Simulation summary

We ran PBEsol on ordered Hg0.25Zn0.75S (P3m1, no. 156) (sheared by +2.25% between the [1-100] and [11-20] axes) and found that its electron effective mass m* is 0.12 m_e.

When Ca2ZrTiO6 (P4/mmm) (on the lattice of Sr2ZrTiO6) is calculated with PBEsol (remark: doubtful), the electron effective mass m* is 0.68 m_e.

Experimentally, KBSi2O6 (P212121) has a = 4.704, b = 9.963, c = 10.435 Å (diffraction, on the paper's own axes). When KBSi2O6 (P212121, no. 19) (at 4.5 gigapascals) is calculated with r2SCAN, the unit-cell edge length a is 4.591 angstrom, the b-axis lattice constant is 9.748 angstrom, the c is 10.27 angstrom, the mass density is 2.921 g/cm3, the average nearest-neighbor distance is 1.634 angstrom and the shortest bond length from K to its first coordination sphere is 2.589 angstrom.

We ran PBEsol on MnSnNAs (P3m1, no. 156) (fixed MnSnNSb cell) and found that its density of states within about 0.2 eV of the Fermi energy is 0.448 states/eV per atom, its ⟨vF⟩ is 2.673 10⁵ m/s, its spin polarisation of the electronic states near the Fermi level is -3.09 % and its maximum spin magnetic moment on a single atom is 2.808 μ_B.

We ran PBE+D3(BJ) on Sn3TiS4Se4 (P3m1, no. 156) (remark: doubtful: differences from other cells or methods may come from unequal k-meshes, smearings or other settings; without LO-TO splitting) and found that its highest phonon wavenumber at q = 0 (without LO–TO splitting) is 332 1/cm.

We ran LDA on Fe2CoPd (Amm2, no. 38) and found that its density of states within about 0.4 eV of the Fermi energy is 1.066 states/eV per atom, its spin polarisation of the electronic states near the Fermi level is -52.89 % and its maximum spin magnetic moment on a single atom is 2.777 μ_B.

We ran PET-OMat-S (machine-learned potential) on Mn2Fe5CoB4 (Pm, no. 6) and found that its Hill-averaged shear modulus GH is 125.0 GPa, its modulus of elasticity (Hill average) is 297.3 GPa, its ν (Hill average) is 0.190, its polycrystalline longitudinal elastic wave velocity vl is 6.559 km/s, its shear sound speed (polycrystalline) is 4.060 km/s and its Debye temperature (elastic) is 641.6 K.

When Ga2AlAs2Sb (Cm, no. 8) (sheared by +1.5% between the [001] and [010] axes) is calculated with PBE, the strain-induced change in total energy is 0.584 meV atom⁻¹ and the shear stress component is 0.486 GPa.

We ran PBE on an isolated sheet of TiSe2 and found that its min. optical phonon freq. at Γ (imag. as negative) is 114.9 1/cm.

We ran PET-OMAD-S (machine-learned potential) on Si2N2O (Cmc21, no. 36) (+2.4% (010) biaxial strain, out-of-plane dimension fixed) and found that its strain-induced change in total energy is 15.14 meV atom⁻¹ and its average in-plane stress (tensile positive) is 8.422 GPa.

When beta-tridymite SiO2 (P63/mmc) (-2% uniaxial strain along [1-100]) is calculated with PBEsol, the mean ε_trans is 0.667 %.

We ran PBE on a sheet of HfSn2S6 and found that its average nearest-neighbor distance is 2.575 angstrom, its vertical distance between the top and bottom atoms is 2.955 angstrom, its unit-cell edge length a is 3.675 angstrom, its b-axis lattice constant is 19.25 angstrom and its average Hf-site bond length (6 nearest neighbors) is 2.575 angstrom.

We ran LDA on TlSbPF (R3m) (remark: doubtful: it relaxed to a cell whose proportions differ from the given one's by over 8%) and found that its volume is 21 Å3/atom.

When CsAuCuCl3 (Ama2, no. 40) (-1.6% [100] uniaxial strain) is calculated with PBE, the longest Cu–neighbour distance in the first coordination sphere is 2.265 angstrom and the mean ε_trans is 0.353 %.

We ran LDA on LaYSc2O6 (P-3m1, no. 164) and found that its volume is 14 Å3/atom.

We ran PBE on Zr2Cr2Ni2Si5 (Ibam, no. 72) and found that its total magnetic moment per atom is 0.0 μB per atom.